Simulation summary

trigonal Fe₆CN₂ in No. 162, under 5 GPa pressure
functional: HSE
remark: doubtful: the run may have ended in a false, metastable or unconverged electronic or spin state
DOS within ~0.2 eV of EF: 0.325 states/eV per atom
spin polarisation in the vicinity of the Fermi level: -34.49 %
highest spin moment of any atom: 2.627 μB

scheelite lutetium vanadate, +1.6% (001) biaxial strain, out-of-plane dimension fixed
functional: GGA-PBEsol
me*: 2.07 m₀

rhombohedral GaCu₂CoSc₄ in No. 166
functional: GGA-PBEsol
V/N: 16 Å3/atom

HfZr2O in C2, at 6 GPa
functional: GGA-PBEsol
DOS within ~0.2 eV of EF: 0.620 states/eV per atom

CoInAl2 in Cmcm
functional: MACE-MPA-0 (machine-learned potential)
remark: doubtful: it relaxed to a cell whose proportions differ from the given one's by over 8%
polycrystalline shear modulus in the Voigt-Reuss-Hill approximation: 34.93 GPa
E_Hill: 93.92 GPa
Voigt-Reuss-Hill Poisson ratio ν_VRH: 0.344
longitudinal acoustic velocity (polycrystalline average): 4.985 km/s
isotropic aggregate VS: 2.428 km/s
Debye temperature from elastic constants: 322.6 K

Sn3TiSSe7 in Cm
functional: rVV10
bulk modulus B: 29 GPa

InS, sheet
functional: r²SCAN+D3(BJ)
calculated min. direct gap: 2.284 eV

rhombohedral calcium tin oxide in No. 148, +0.75% shear deformation between [0001] and [11̄00]
functional: HSE
me*: 0.38 m₀

orthorhombic Pd₃Pt₃Sc₂ in No. 47
functional: LAK
V/N: 17 Å3/atom

monoclinic Pb₂LiNaS₃ in No. 8
functional: WC
calculated min. direct gap: 1.209 eV

trigonal Sn₂ScBa₃O₉ in No. 164
functional: TM
remark: doubtful: it includes the strain energy of another functional's geometry
formation energy per atom: -2.6 eV/atom

HfZrFe4 in P-3m1
functional: PBEsol+DMFT
largest lasting magnetic moment of any d shell in the paramagnetic regime: 0.976 μB
largest instantaneous d-shell moment m_inst: 2.053 μB
quasiparticle mass enhancement 1/Z: 2.184

monoclinic PbTl₂Br₄ in No. 12
functional: r²SCAN
me*: 0.30 m₀

monoclinic Zn₂PtPd₂O₈ in No. 12
functional: HSE
calculated min. direct gap: 2.620 eV
median photon energy of the optical transitions: 5.800 eV

In5Sn2 in C2/m, +1.5% uniaxial strain along [100]
functional: r²SCAN
longest Sn bond length in the first coordination shell: 3.452 Å
mean strain normal to the load axis: -0.475 %

tetragonal vanadyl molybdate in No. 85
functional: LDA
DOS within ~0.4 eV of EF: 0.245 states/eV per atom
spin polarisation in the vicinity of the Fermi level: 22.01 %
highest spin moment of any atom: 0.400 μB
experimental value: ordered moment 0.41 μB (for V, 2 K, neutron powder diffraction)

triclinic CuLiGeSe₃ in No. 1
functional: HSE
V/N: 23 Å3/atom

monoclinic Bi₃SbO₂S₄ in No. 8
functional: GGA-PBEsol
V/N: 22 Å3/atom

ZnPb3O4 in Amm2
functional: r²SCAN
formation energy per atom: -1.1 eV/atom

monoclinic ZrNb₂Se₆ in No. 12
functional: HSE06+D3(BJ)
DOS within ~0.2 eV of EF: 0.416 states/eV per atom

rhombohedral Sn₆CuCo in No. 148
functional: GGA-PBEsol
DOS within ~0.2 eV of EF: 0.567 states/eV per atom

monoclinic C₅H₁₀N₂Te₂ in No. 15, under 2 GPa pressure
functional: r²SCAN+D3(BJ)
me*: 1.41 m₀

tetragonal Pd₃Y₂In in No. 123
functional: r²SCAN
V/N: 20 Å3/atom

monoclinic Ta₂Ru₂C₃ in No. 12, fixed Cr₂Ta₂C₃ cell
functional: r²SCAN+rVV10
DOS within ~0.2 eV of EF: 0.461 states/eV per atom

monoclinic PbSnLa₄O₁₀ in No. 10, uniaxial strain ∥ [010]: +4.5%
functional: r²SCAN+rVV10
calculated band-gap energy: 1.4 eV

K2PuCl6 in P-3m1
functional: GGA-PBEsol
c11: 28.74 GPa
c12: 10.40 GPa
c13: 6.45 GPa
c33: 18.97 GPa
c44: -3.69 GPa
highest spin moment of any atom: 3.944 μB

rhombohedral CeRbS₂ in No. 166
functional: r²SCAN
net magnetization: 0.2 μB per atom

rhombohedral ZnK₂Rb₂P₂ in No. 166, uniaxial strain ∥ [11̄00]: +3.6%
functional: LDA
V/N: 34 Å3/atom

cubic RhCoCr₄ in No. 216
functional: PBEsol+SOC
DOS within ~0.2 eV of EF: 0.871 states/eV per atom

LuNi4Ga2Al in R-3m, -1% biaxial strain in the (10-10) plane
functional: HISS+SOC
calculated band-gap energy: 0.0 eV

rhombohedral TaZrRuN₂ in No. 160
functional: GGA-PBEsol
formation energy per atom: -0.9 eV/atom

TiNbAlC in P-3m1
functional: LDA
formation energy per atom: -0.7 eV/atom